Simulation summary

BaSe (barium selenide) in P6₃/mmc, No. 194, P = 0.5 GPa, initial structure: wurtzite / DFT-PBEsol (remark: doubtful: it includes the strain energy of another functional's geometry) / relative enthalpy (rocksalt structure taken as zero) 163.0 meV atom⁻¹
ordered Ge₂.₅Si₀.₅N₄ in I-4, No. 82, (001)-plane biaxial strain: +2% / LAK (remark: doubtful) / hole effective mass (harmonic mean over directions) 1.558 m_e
PbCaF₄ (lead calcium fluoride) in R-3m, No. 166 / PET-MAD-S 1.6+D3(BJ) (machine-learned potential) / second-order elastic constant C44 34.38 GPa / Poisson's ratio from the Hill-averaged bulk and shear moduli 0.332 / v_L (polycrystal) 4.516 km/s / polycrystalline transverse sound velocity 2.264 km/s / Debye temperature derived from elastic moduli 304.6 K
Ca₂ScTaO₆ (calcium scandium tantalum oxide) in I4/m, No. 87 / RPBE (remark: doubtful) / hole effective mass (harmonic mean over directions) 0.840 m_e
ordered HfSe₁.₇₅Te₀.₂₅ in Pm, No. 6, (001) plane strained biaxially by +3%, remaining dimensions unchanged / PBE+D3(BJ) (remark: doubtful: the gap is so narrow that the bands may be crossed or inverted) / calculated minimum direct energy gap 0.154 eV
TaNbTiN₃ (tantalum niobium titanium nitride) in P-6m2, No. 187, uniaxial strain ε = -1% along [11-20] / PET-OMat-S (machine-learned potential) / E(ε) − E(0) 1.421 meV atom⁻¹ / uniaxial stress σ (positive in tension) -4.502 GPa
HfWN₂ (hafnium tungsten nitride) in P-6m2, No. 187, (0001)-plane biaxial strain: -2.4% / PW91 / density of states within about 0.2 eV of the Fermi energy 0.197 states/eV per atom / Fermi velocity averaged over the Fermi surface 3.134 10⁵ m/s
KCu₂PBr in I4mm, No. 107, 2 GPa / DFT-PBE / density of states within about 0.2 eV of the Fermi energy 0.257 states/eV per atom
intermetallic CuIn₄ in I4/mmm, No. 139, uniaxial strain ε = +1.5% along [100] / PET-OMAD-S (machine-learned potential) / volume 22.1 Å³/atom
NbMoS₃Se, 2D form / DFT-PBEsol / density of states within about 0.2 eV of the Fermi energy 0.580 states/eV per atom
cubic perovskite RbPbBr₃ / DFT (r2SCAN) / average electron effective mass 0.22 m_e
SnSiP2 in R3m / rev-vdW-DF2 / volume 25.6 Å³/atom
Sr₂ZrSnO₆ (strontium zirconium tin oxide) in I4/m, No. 87, (001)-plane biaxial strain: +0.75% / DFT (r2SCAN) / E(ε) − E(0) 1.224 meV atom⁻¹ / average in-plane normal stress (+ tensile, − compressive) 2.171 GPa
Cd₃MnAs₂I₂ in P3m1, No. 156, FM spin arrangement / DFT (LDA) (remark: doubtful) / density of states within about 0.4 eV of the Fermi energy 0.222 states/eV per atom / spin polarisation in the vicinity of the Fermi level -47.16 %
InGaAlSb₃ (indium gallium aluminum antimonide) in Imm2, No. 44, ε = +1% along [001], all other strain components zero / HSE06@PBE / calculated minimum direct energy gap 0.823 eV
L12 AgAu₃ in Pm-3m, No. 221, (001)-plane biaxial strain: +0.5% / DFT (r2SCAN) / density of states within about 0.2 eV of the Fermi energy 0.258 states/eV per atom / Fermi velocity averaged over the Fermi surface 10.65 10⁵ m/s / E(ε) − E(0) 0.254 meV atom⁻¹ / average in-plane normal stress (+ tensile, − compressive) 0.465 GPa
Mo₃ReS₇Se in P3m1, No. 156, (0001)-plane biaxial strain: +1% / PBE+D3(BJ) / a 3.200 Å / length of lattice vector c 23.98 Å / crystallographic density D_x 6.068 g/cc / average nearest-neighbor distance 2.413 Å / shortest bond length from Re to its first coordination sphere 2.389 Å / longest center-to-vertex distance in the Re coordination polyhedron 2.389 Å
TiSi₂O₆ in C222, No. 21 / DFT (r2SCAN) / calculated E_gap 4.67 eV
AlWCO in P3m1, No. 156, lattice parameters set to AlWCN values / DFT-PBEsol / density of states within about 0.2 eV of the Fermi energy 0.547 states/eV per atom / Fermi velocity averaged over the Fermi surface 2.454 10⁵ m/s / polarization-averaged intraband plasma energy 3.006 eV / free-carrier plasma energy in the ab plane 3.270 eV / c-axis unscreened plasma energy 2.394 eV / ρ × λ (directional average) 14.80 10⁻¹⁶ Ω m²
ordered Ba₀.₅Ca₀.₅TiO₃ in P4/mmm, No. 123, uniaxial strain ε = +2.25% along [100] / MACE-MPA-0 (machine-learned potential) / volume 12.6 Å³/atom
Sn₂Si (tin silicide) in P3m1, No. 156 / GFN1-xTB (tight binding) / second-order elastic constant C44 17.87 GPa / Poisson's ratio from the Hill-averaged bulk and shear moduli 0.360 / hardness (Vickers, empirical estimate) 2.792 GPa / v_L (polycrystal) 4.129 km/s / polycrystalline transverse sound velocity 1.930 km/s / Debye temperature derived from elastic moduli 209.1 K
Sc₃B₅N₈ in P3m1, No. 156 / r²SCAN+D3(BJ)-ATM / enthalpy of formation -0.51 eV atom⁻¹
TiSn₃S₆Se₂ in Cm, No. 8, (001)-plane biaxial strain: -2.4% / DFT-PBEsol / longest center-to-vertex distance in the S coordination polyhedron 2.595 Å / relative change in the (001) interplanar spacing 1.218 %
ordered Mg₀.₂₅Zn₀.₇₅O in Pmm2, No. 25 / HSE06@PBE / calculated minimum direct energy gap 3.002 eV [experiment: Mg0.25Zn0.75O (alloy, P63mc): band gap 3.83 eV (film, optical absorption)]